Calculated properties

Zr3C2 (R-3c) by PBEsol => elastic modulus C33 337.5 GPa, elastic modulus C44 96.55 GPa, ν_VRH 0.305, longitudinal sound velocity v_l (polycrystalline) 6.714 km/s, speed of sound (shear waves, polycrystal) 3.557 km/s, θ_D from elastic constants 479.2 K
tetragonal ZrOS (P4/nmm), Se substituting for S, 1 in 8 by r2SCAN => lattice parameter along the a axis 3.611 Å, unit-cell edge length c 6.414 Å, average of the 13 shortest interatomic distances from the doping site 2.947 Å, change in average atomic volume 1.135 %
HfPtSe2Te2, neutral platinum vacancy (VPt) in a sheet, 36-atom cell, from the pure elements by PET-OMat-S (machine-learned potential) => formation enthalpy 2.02 eV
orthorhombic tridymite (SiO2) (C2221) by PBE+D3(BJ) (remark: doubtful: it includes the strain energy of another functional's geometry) => formation energy per atom -2.69 eV/atom [experiment: SiO2 (amorphous, vitreous): formation enthalpy -903.49 kJ/mol (298 K)]
rock salt KF (001), 15.9 Å film by HSE06@PBE => calculated lowest direct band-gap energy E_dir 7.185 eV [experiment: bulk KF (Fm-3m): band gap 10.8 eV]
cuprite Cu2O (111), 5.0 Å film by HSE06 => ionisation energy 6.09 eV [experiment: ionisation energy 5.54 eV (cuprite, simple cubic, (111) face, 300 K, photoemission with 6 eV laser light)]
Ta2NbC3 (C2/m), tungsten substitutional on niobium (WNb), 1 in 5 by PW91 (remark: doubtful: it includes the strain energy of another functional's geometry) => energy of substitution 1.66 eV
karrooite (MgTi2O5) (Cmcm), (001) surface, 10.1 Å film by PBEsol (remark: doubtful: it includes the strain energy of another functional's geometry) => surface energy per unit area 1.29 J/m²
TaVO5 (001) (P21/m), 12.4 Å film by r2SCAN => ionisation energy 6.12 eV
LiI (110) (Fm-3m), 4.3 Å film by PBE => mean nearest-neighbour distance 2.691 Å, separation of the film's two opposite outermost atomic planes 2.471 Å, shortest interatomic distance 2.691 Å
Nb3Au (Pm-3n) by PBEsol => formation energy per atom -0.14 eV/atom
ordered GeS0.5Se1.5, isolated sheet by PBE => electronic DOS in a window of about ±0.4 eV centered on the Fermi energy 0.234 states/eV per atom
ZrSn3S8 (R-3m), P substituting for S (next to 3 Sn), 1 in 16 by r2SCAN => M_tot per cell 1 Bohr magnetons, largest local magnetic moment (spin contribution) 0.304 Bohr magnetons
CdZnSe2 (P3m1), (11-20) surface, 8.2 Å film by PBEsol => surface energy per unit area 0.29 J/m²
B1 InN (001), 7.0 Å film by PBEsol => surface energy per unit area 0.93 J/m²
ordered Hf0.75Zr0.25O2 (P-4m2), neutral zirconium vacancy (VZr), 48-atom cell by PBE (remark: doubtful) => M_tot per cell 4.001 Bohr magnetons, largest local magnetic moment (spin contribution) 0.546 Bohr magnetons
ordered Sn0.25Ge0.75O2 (C2) by MACE-MPA-0 (machine-learned potential) => bulk modulus B_0 17 GPa
ordered W0.5Mo0.5SSe (Cm), isolated sheet, 2 layers by PBE+D3(BJ) (remark: doubtful) => EA 3.85 eV
Ge (Ia-3), substitutional arsenic (AsGe), 1 in 32 by LAK => electronic DOS in a window of about ±0.4 eV centered on the Fermi energy 0.205 states/eV per atom
MgNSe3 (R-3) by PBE+D3(BJ) => lattice parameter along the a axis 5.974 Å, unit-cell edge length c 19.15 Å
ordered HfS1.5Se0.5 (P3m1) by HSE06 => calculated maximum gap around the Fermi energy 1.246 eV, calculated occupied-unoccupied gap 1.246 eV
ordered Al0.5In1.5GaTe2S2 (Pm) by PBE (remark: doubtful: the cell and its end members may not have kept one structure) => enthalpy of mixing ΔH_mix from the Pm end members In2GaTe2S2 and Al2GaTe2S2 1.629 meV atom⁻¹
Sn2SiGe3 (Cm) by SevenNet-l3i5 (machine-learned potential) => θ_D from elastic constants 234.0 K
PbBi2ZrO6 (R3) by WC => calculated maximum gap around the Fermi energy 2.111 eV, calculated occupied-unoccupied gap 2.111 eV